Calculated properties

HSE06@PBE gives a (11-20)-oriented surface of sodium bismuth sulfide (NaBiS2) in R-3m, No. 166 (t_film = 16.3 Å) an E_vac − E_VBM of 5.28 eV.

PBE+D3(BJ) gives a sheet of AgInCl4 in C2/m (2 layers) an E_vac − E_VBM of 6.60 eV.

DFT-r2SCAN gives a free-standing 2D crystal of boron arsenide (BAs) in P63/mmc, No. 194 (2-layer-thick film) (remark: doubtful: the k-points may have missed a band edge, or a crossing of bands) an E_vac − E_VBM of 5.20 eV.

DFT-r2SCAN gives a (010)-oriented surface of tantalum pentoxide (Ta2O5) in Pmmn, No. 59 (t_film = 6.5 Å) an E_vac − E_VBM of 5.89 eV.

DFT-HSE06 gives a (110)-oriented KRbAu2 surface in Fm-3m, No. 225 (t_film = 11.6 Å) an E_vac − E_VBM of 3.45 eV.

When TiO2 (anatase, I41/amd) is measured, the ionisation energy is 7.3 eV (valence band maximum relative to vacuum). DFT-HSE06 gives a (10-11)-oriented surface of titanium dioxide (TiO2) in P3221, No. 154 (t_film = 3.9 Å) an E_vac − E_VBM of 8.52 eV.

DFT-HSE06 predicts that a (110) film of HgSe (about 9 Å thick) has an E_vac − E_VBM of 5.76 eV.

rev-vdW-DF2 gives a free-standing 2D crystal of Sn2S3Se in P21/m, No. 11 (1L nanosheet) an E_vac − E_VBM of 6.42 eV.

DFT (LDA) gives a (11-20)-oriented surface of zinc silicon nitride (ZnSiN2) in P3m1, No. 156 (t_film = 7.6 Å) an E_vac − E_VBM of 5.34 eV.

PBE0@PBE gives the (11-20) surface of In2AsP in P3m1 (4.2 Å film) an E_vac − E_VBM of 6.20 eV.

rev-vdW-DF2 gives a sheet of SnPtSSe3 in Pm (2 layers) (remark: doubtful) an E_vac − E_VBM of 5.65 eV.

optB88-vdW gives a (010)-oriented Y4InN5 surface in Immm, No. 71 (t_film = 9.7 Å) an E_vac − E_VBM of 3.75 eV.

Measurements on Rb3Sb (P63/mmc) find an ionisation energy of 2.2 eV (film, effective photoemission threshold of photocathode). DFT-PBEsol gives a (0001)-oriented hexagonal rubidium antimonide surface in P63/mmc, No. 194 (t_film = 22.3 Å) an E_vac − E_VBM of 2.12 eV.

DFT-PBEsol predicts that a (100)-oriented In3Ga2AlP6 surface in C2, No. 5 (t_film = 6.0 Å) has an E_vac − E_VBM of 5.51 eV.

HSE06@PBE gives a (11-20)-oriented MgZn3S4 surface in P3m1, No. 156 (t_film = 7.7 Å) an E_vac − E_VBM of 7.05 eV.

DFT-PBEsol gives the (100) surface of α-CdSO4 in Pmn21 (6.6 Å film) an E_vac − E_VBM of 7.48 eV.

HSE06@PBE gives a free-standing 2D crystal of InGaSe2 in P-3m1, No. 164 (2-layer-thick film) an E_vac − E_VBM of 5.85 eV.

DFT-PBE gives a (11-20)-oriented GaAl4P5 surface in R3m, No. 160 (t_film = 5.8 Å) an E_vac − E_VBM of 5.58 eV.

DFT-PBEsol gives a (100)-oriented Pb2SSe surface in Pmn21, No. 31 (t_film = 6.4 Å) an E_vac − E_VBM of 4.49 eV.

revPBE predicts that a (100)-oriented SiGeO4 surface in Cmmm, No. 65 (t_film = 12.3 Å) has an E_vac − E_VBM of 7.83 eV.

WC gives the point defect Bi(Sb) (site 1 of 2) in a sheet of GST124 (GeSb2Te4) (1/8 substitution) (remark: doubtful) an E_vac − E_VBM of 4.59 eV.

PBE0@PBE predicts that the (110) surface of Li3Cl2I in I4/mmm (11.0 Å film) has an E_vac − E_VBM of 7.44 eV.

In the lab, the (10-10) surface of ZnO (P63mc) shows an ionisation energy of 7.82 eV ((10-10) face). DFT-PBE predicts that a (10-10)-oriented wurtzite zinc oxide surface (t_film = 14.2 Å) has an E_vac − E_VBM of 5.82 eV.

PBE+D3(BJ) predicts that a (110)-oriented chalcopyrite silver gallium sulfide surface in I-42d, No. 122 (t_film = 6.0 Å) has an E_vac − E_VBM of 6.03 eV.